monoclinic La3KCs2Te6 (space group C2/m)
functional: r2SCAN
mean distance from Te to its 3 nearest neighbours: 3.263 Å

Zr2PdSi2 (space group Immm)
functional: mBEEF
remark: doubtful: it includes the strain energy of another functional's geometry
energy of formation: -0.97 eV per atom

trigonal GaSnLiF6 (space group P312)
functional: PBEsol
mean electron mass: 0.64 electron masses

SiO2 (space group P21/c), -0.8% biaxial strain in the (001) plane
functional: r2SCAN
volume: 14.3 Å³ per atom
experiment: unstrained SiO2 (P3221): volume 12.57 Å³/atom (diffraction)